Calculated properties

When TiO2 (Pbca) is measured, the volume is 10.72 Å³/atom (diffraction). We ran PBE on brookite TiO2 (Pbca, #61) and found that its V/N is 11 A^3/atom.
We ran PBE on NiAl7 (Cmmm, #65) (-3% uniaxial strain along [100]) and found that its V/N is 15 A^3/atom.
When MnFeNi6 (P4/mmm, #123) is calculated with MEAM (force field), the elastic constant C44 is 105.6 GPa.
We ran r2SCAN on LiCrW2O8 (C2/c, #15) and found that its net magnetic moment μ is 0.2 μB per atom.